Calculations on AgGe₂Si₂₁O₄₈ (P1) with r²SCAN yield a net moment of 0.01 μB per atom. With r²SCAN, we obtain for Cu3TaTe2S2 (Cmm2) a net moment of 0.00 μB per atom. With r2SCAN+rVV10, we obtain for Fe4GeC12O12S4 (P-1) a net moment of 0.00 μB per atom. Calculations on Ag₈Hg₇MoSb₈Se₁₆ (P1) with r2SCAN+rVV10 (remark: the magnetic order is undecided) yield a net moment of 0.05 μB per atom. Calculations on BaMgO₂ (Pnma) with r²SCAN yield a net moment of 0.00 μB per atom. Calculations on higher manganese silicide Mn₄Si₇ with r²SCAN yield a net moment of 0.00 μB per atom. Calculations on hcp iron (P6₃/mmc) with r²SCAN yield a net moment of 2.77 μB per atom. Experimentally, Fe (Im-3m) has a saturation moment per atom of 2.22 μB (magnetization). With r²SCAN, we obtain for Cd2Si2AsP3 (C2) a net moment of 0.00 μB per atom. Calculations on KNa₃Ga₄Te₆ (C2/m) with r2SCAN+rVV10 yield a net moment of 0.00 μB per atom. With r2SCANh, we obtain for Mg8BeZn7Si16As32 (I-4) a net moment of 0.00 μB per atom. Calculations on Au₆InAl₂ (C2/c) with r2SCAN+rVV10 yield a net moment of 0.00 μB per atom. Calculations on Li₂Cd₃Cl₈ (C2/m) with r2SCAN+rVV10 yield a net moment of 0.00 μB per atom. With r²SCAN, we obtain for Sc₇VB₁₆ (P6/mmm) a net moment of 0.00 μB per atom. With r2SCAN+rVV10, we obtain for ordered P₂Se₁.₅S₁.₅ (Pmc2₁) a net moment of 0.00 μB per atom. Calculations on Bi4ZrSi5O18 (Pm) with r²SCAN yield a net moment of 0.00 μB per atom. With r2SCAN+rVV10, we obtain for MgHfBr₆ (P3̄1c) a net moment of 0.00 μB per atom. Calculations on SrMgAg (Pnma) with r²SCAN yield a net moment of 0.00 μB per atom. With GGA-PBEsol, we obtain for Zr₇In₃N₂ (Cmmm) a net moment of 0.00 μB per atom. Calculations on Li₆Be₃(BO₃)₄ (P1̄) with r²SCAN yield a net moment of 0.00 μB per atom. Calculations on Cd8Te7S (F-43m) with r2SCAN+rVV10 yield a net moment of 0.00 μB per atom. With HSEsol, we obtain for Cs₄Sc₄AsP₇S₂₈ (P1) a net moment of 0.00 μB per atom. With r²SCAN, we obtain for ScTi₄N (C2/c) a net moment of 0.00 μB per atom. With r²SCAN, we obtain for Pd3In2P (Cmcm) a net moment of 0.00 μB per atom. Calculations on Ba2ZnGe2S7 (P-421m) with r2SCAN+rVV10 yield a net moment of 0.00 μB per atom.